{"formula": "BeNaAs", "sg": "No. 216", "experiment": "BeNaAs (P63/mmc): volume 18.85 Å³/atom (diffraction)", "xc": "AM05", "cell volume per atom [A^3/atom]": 16}
{"formula": "Al2TeSe", "sg": "No. 160", "xc": "PBE+D3", "cell volume per atom [A^3/atom]": 29}
{"formula": "ZrHfO4", "sg": "No. 88", "xc": "PET-OMAD-S (machine-learned potential)", "cell volume per atom [A^3/atom]": 11}
{"formula": "Ni5PdPt3Fe3", "sg": "No. 6", "case": "+1.5% [100] uniaxial strain", "xc": "EAM (force field)", "cell volume per atom [A^3/atom]": 12}
{"formula": "CrPdNa4O5", "sg": "No. 63", "xc": "PBE+U", "cell volume per atom [A^3/atom]": 13}
{"formula": "Cs2O", "sg": "Pnnm", "experiment": "Cs2O (R-3m): volume 33.10 Å³/atom (diffraction)", "xc": "SevenNet-l3i5+D3(BJ) (machine-learned potential)", "remark": "doubtful: it relaxed to a cell whose proportions differ from the given one's by over 8%", "cell volume per atom [A^3/atom]": 33}
{"formula": "Pb3Si5", "sg": "No. 25", "case": "biaxial ε_∥ = -2%, (001) plane", "xc": "PET-OMat-S (machine-learned potential)", "remark": "doubtful: it relaxed to a cell whose proportions differ from the given one's by over 8%", "cell volume per atom [A^3/atom]": 27}
{"formula": "TaAl3", "sg": "P4/mmm", "experiment": "TaAl3 (I4/mmm): volume 15.75 Å³/atom (293 K, diffraction)", "xc": "DFT-PBEsol", "cell volume per atom [A^3/atom]": 16}
{"formula": "Ge9C", "sg": "No. 8", "case": "biaxial ε_∥ = +1.5%, (010) plane", "xc": "PET-MAD-S 1.6 (machine-learned potential)", "cell volume per atom [A^3/atom]": 21}
{"formula": "Al2AsSb", "sg": "No. 160", "case": "biaxial ε_∥ = -0.8%, (0001) plane", "xc": "DFT-PBE", "cell volume per atom [A^3/atom]": 27}
{"formula": "ZnHgSSe", "sg": "No. 160", "case": "biaxial ε_∥ = +1.5%, (0001) plane", "xc": "Stillinger-Weber (force field)", "cell volume per atom [A^3/atom]": 24}
{"formula": "AlGa2N3", "sg": "No. 156", "xc": "PW91", "cell volume per atom [A^3/atom]": 11}
{"formula": "InAlSb2", "sg": "P-4m2", "case": "+0.8% uniaxial strain along [001]", "xc": "DFT-r2SCAN", "cell volume per atom [A^3/atom]": 32}
{"formula": "H2HfTeO6", "sg": "R-3", "xc": "PET-MAD-S 1.6 (machine-learned potential)", "cell volume per atom [A^3/atom]": 9}
{"formula": "Li3NaH4", "sg": "No. 47", "case": "biaxial ε_∥ = +0.75%, (100) plane", "xc": "DFT-PBE", "cell volume per atom [A^3/atom]": 10}
{"formula": "Nb2AsP", "sg": "Imm2", "xc": "DFT-PBE", "cell volume per atom [A^3/atom]": 17}
{"formula": "MgBa2F6", "sg": "No. 164", "xc": "PET-MAD-S 1.6 (machine-learned potential)", "cell volume per atom [A^3/atom]": 17}
{"formula": "GeSi3", "sg": "No. 160", "case": "biaxial ε_∥ = +1.2%, (0001) plane", "xc": "GFN1-xTB (tight binding)", "cell volume per atom [A^3/atom]": 23}
{"formula": "Ga2PAs", "sg": "No. 156", "xc": "DFT-PBEsol", "cell volume per atom [A^3/atom]": 21}
{"formula": "SrCaO2", "sg": "R-3m", "xc": "CHGNet 0.3.0 (machine-learned potential)", "cell volume per atom [A^3/atom]": 16}
{"formula": "SnSiO4", "sg": "Pmn21", "case": "+0.75% biaxial strain in the (100) plane", "xc": "rigid-ion Morse (force field)", "cell volume per atom [A^3/atom]": 10}
{"formula": "LuLaO3", "sg": "No. 156", "xc": "WC", "cell volume per atom [A^3/atom]": 14}
{"formula": "FeB", "sg": "No. 141", "experiment": "FeB (Pnma): volume 8.23 Å³/atom (300 K, diffraction)", "xc": "revTPSS", "cell volume per atom [A^3/atom]": 8}
{"formula": "TiPbO2S", "sg": "No. 38", "case": "pressure: 8 GPa", "xc": "revTPSS", "cell volume per atom [A^3/atom]": 15}
{"formula": "orthorhombic tridymite (SiO2)", "sg": "C2221", "experiment": "volume 15.08 Å³/atom (diffraction)", "xc": "PET-OMAD-S (machine-learned potential)", "cell volume per atom [A^3/atom]": 15}
{"formula": "Hf3P2S3", "sg": "P-62m", "xc": "DFT-PBE", "cell volume per atom [A^3/atom]": 20}
{"formula": "Al5GaP6", "sg": "No. 8", "case": "biaxial ε_∥ = +2%, (100) plane", "xc": "DFT-PBEsol", "cell volume per atom [A^3/atom]": 21}
{"formula": "Pt2Ba", "sg": "No. 227", "xc": "DFT-PBEsol", "cell volume per atom [A^3/atom]": 20}
{"formula": "Ge3Si3N8", "sg": "No. 6", "case": "biaxial ε_∥ = +1.5%, (001) plane", "xc": "DFT-PBEsol", "cell volume per atom [A^3/atom]": 12}
{"formula": "GaCuSTe", "sg": "No. 160", "xc": "PBEsol+D3(BJ)", "cell volume per atom [A^3/atom]": 22}
{"formula": "delta-VN", "experiment": "volume 8.77 Å³/atom (diffraction)", "xc": "DFT-r2SCAN", "cell volume per atom [A^3/atom]": 9}
{"formula": "ZnHg3Te4", "sg": "No. 115", "xc": "AM05", "cell volume per atom [A^3/atom]": 34}